DFT results

When Ge3SSe2 (C2/c) is calculated with r2SCAN, the volume per atom is 21.4 Å^3/atom. We ran PBEsol on gallium nitride (GaN) (-1.2% uniaxial strain along [1-100]) and found that its volume per atom is 11.3 Å^3/atom. Experiment gives unstrained GaN (P63mc) a volume of 11.52 Å³/atom (diffraction). When Ta2Pd3Ag (P4mm) is calculated with LAK, the volume per atom is 17.0 Å^3/atom. We ran PBEsol on Cu3Al2GaS6 (C2/m) and found that its volume per atom is 18.5 Å^3/atom. We ran PBEsol on Ba4SbAs (P4/mmm) and found that its volume per atom is 41.2 Å^3/atom. We ran LDA on hexagonal zinc telluride (P6_3mc) and found that its volume per atom is 27.0 Å^3/atom. In the lab, ZnTe (P63mc) shows a volume of 27.59 Å³/atom (diffraction). We ran r²SCAN+D4 on aluminum antimonate (AlSbO4) (I-4) and found that its volume per atom is 18.3 Å^3/atom. We ran PBEsol on Rb2CuAgZn2Se4 (C2/m) (-2.4% uniaxial strain along [100]) and found that its volume per atom is 25.6 Å^3/atom.